PBEsol run on cubic Nb (niobium) in Im-3m, under 3 GPa finished: atomic volume = 17.2 Å3/atom [experiment: Nb (Im-3m) at ambient pressure: volume 18.07 Å³/atom (diffraction)]